Computed values

crystal & space group & case & theory & remark & theoretical band gap Eg [eV] & measured \\
\hline
HgBeO₂ & #122 & - & DD-r2SCANH with spin-orbit coupling & - & 1.60 & - \\
Co5Al4P2 & P-3m1 & - & r²SCAN & - & 0.00 & - \\
AgTeO₃ & #148 & - & DD-RSH-CAM with spin-orbit coupling & - & 1.48 & - \\
Ag₂TaNbO₆ & #12 & - & r²SCAN & - & 2.18 & - \\
Au₂TlP₂ & #63 & - & r²SCAN & - & 0.00 & - \\
Cs₂CuMnSe₂S₂ & #43 & - & r²SCAN & - & 0.47 & - \\
Cs₂InGaSe₄ & #5 & - & r²SCAN & - & 2.74 & - \\
YbGa₃ & #194 & - & r²SCAN & - & 0.00 & - \\
Ag₂₃InS₈Br₈ & #5 & - & r2SCANh & - & 1.59 & - \\
α-Cr₂O₃ & - & - & HSE & - & 4.53 & band gap 3.4 eV \\
SrNiSi₄O₁₀ & #130 & no spin & r2SCAN+U & - & 3.09 & - \\
Zr5Ge4 & R3 & - & r²SCAN & - & 0.00 & - \\
CaCd11Zn11BeO24 & P1 & - & B3LYP & - & 2.10 & - \\
Rb₃BAs₂ & #71 & - & HSE & - & 1.94 & - \\
BeHf₄Zr₂Cl₁₂ & #2 & - & HSE & - & 1.63 & - \\
DyOCl & R-3m & - & r²SCAN & 4f levels left out & 4.85 & DyOCl (tetragonal PbFCl-type, P4/nmm): optical gap 5.72 eV (powder, diffuse reflectance spectroscopy) \\
Ca₃Pr₄C₂Br₁₀ & #12 & - & HSE & 4f levels left out & 2.42 & - \\
BaCaZnGa2GeO8 & Pc & - & HSE & - & 4.73 & - \\
KBaSrYTi4O12 & Pmm2 & - & HSE & - & 3.88 & - \\
CuMgHgInS₄ & #82 & - & HSE & - & 1.61 & - \\
NiIr11PtCdSn12Bi2 & P3m1 & - & r²SCAN & - & 0.00 & - \\
NiMnO₂ & #166 & - & r2SCAN+U & - & 2.37 & - \\
BaAl2O4 & R-3m & - & r2SCANh & - & 5.07 & BaAl2O4 (P63): band gap 5.8 eV (approximate) \\
MgHgTe2 & I-42d & - & G0W0 with spin-orbit coupling & - & 1.68 & - \\
Cs₂NdTbTe₄ & #10 & - & HSE & 4f levels left out & 1.93 & - \\
Mg₃Hg₂Be₅F₂₀ & #141 & - & HSE & - & 5.95 & - \\
Ru3GaAs2 & P212121 & - & HSE & - & 0.00 & - \\
LiSr₇Ir₁₆O₄₈ & #8 & - & HSE & - & 0.74 & - \\
Sb2TeSe3 & P1 & - & HSE & - & 1.06 & - \\
CaHg₂Cd₃F₁₂ & #25 & - & DD-RSH-CAM with spin-orbit coupling & - & 7.13 & - \\
UB₄O₈ & #15 & - & HSE & - & 3.34 & - \\
Ga₃HfSe₃S₂ & #156 & - & HSE & - & 1.14 & - \\